Calculated properties

LiAg$_2$ in Fd$\bar{3}$m by SevenNet-0 (machine-learned potential) => formation energy -0.08 eV per atom
CaSb$_4$ in P2$_1$/c by PET-MAD-S 1.6 (machine-learned potential) => formation energy -0.38 eV per atom
K3Ba6SbAs2O3 in C2/m by DFT (PBEsol) => formation energy -1.51 eV per atom
HfZrNb$_2$N$_4$ in P3m1 by HSE06+D3(BJ) (remark: doubtful: it includes the strain energy of another functional's geometry) => formation energy -1.12 eV per atom
Y$_2$ScAlN$_4$ in Pmmm by PET-MAD-S 1.6 (machine-learned potential) => formation energy -1.64 eV per atom
Pb$_5$Sn$_2$Se$_7$ in Immm, Immm-ordered, unlike-pair fraction 48% by DFT (r2SCAN) => formation energy -0.60 eV per atom
SrPdSe in I41md by DFT (PBEsol) => formation energy -1.21 eV per atom
MgZn$_4$SeTe$_4$ in R3m by DFT-LDA (remark: doubtful: it includes the strain energy of another functional's geometry) => formation energy -0.39 eV per atom
Ta$_3$VO$_8$ in I$\bar{4}$2m by r2SCAN+D3(BJ)-ATM (remark: doubtful: it includes the strain energy of another functional's geometry) => formation energy -2.76 eV per atom
NiCuIn2 in P-6m2 by DFT-LDA (remark: doubtful: it includes the strain energy of another functional's geometry) => formation energy 0.13 eV per atom
Al$_3$InS$_4$F$_4$ in P3m1 by r2SCAN+D3(BJ) => formation energy -2.06 eV per atom
BeCuGaTe$_3$ in Cc by TPSS (remark: doubtful: it includes the strain energy of another functional's geometry) => formation energy -0.25 eV per atom
HgInAsSe in R3m by DFT-LDA (remark: doubtful: it includes the strain energy of another functional's geometry) => formation energy -0.22 eV per atom
Pt$_2$Ni$_3$B$_2$ in C2/m by DFT (PBEsol) => formation energy -0.28 eV per atom
TiWS$_3$Se in R3m by DFT-LDA (remark: doubtful: it includes the strain energy of another functional's geometry) => formation energy -1.09 eV per atom
TiCo3 in R-3m by SevenNet-l3i5 (machine-learned potential) => formation energy -0.30 eV per atom
ScSb in Pm-3m by WC => formation energy -0.67 eV per atom [experiment: ScSb (Fm-3m): formation enthalpy = -224 kJ/mol (298 K, direct synthesis calorimetry)]
HfIr$_5$Sn$_4$ in P4/mmm by PET-OMat-S (machine-learned potential) => formation energy -0.16 eV per atom
CaCuO$_2$ in Cmmm by DFT (r2SCAN) => formation energy -1.93 eV per atom
Ga$_4$GeSb$_2$Te in Fmm2, ordered, space group Fmm2 by DFT (r2SCAN) => formation energy -0.22 eV per atom
CaBiSbB$_2$O$_7$ in R3 by DFT (r2SCAN) => formation energy -2.22 eV per atom
TiSn2O6 in P-31c by DFT (r2SCAN) => formation energy -2.29 eV per atom
CO$_2$ in P4$_2$/mnm by DFT (PBEsol) (remark: doubtful: it includes the strain energy of another functional's geometry) => formation energy -1.31 eV per atom
LuZrSbO$_6$ in P312 by vdW-DF-C09 => formation energy -2.75 eV per atom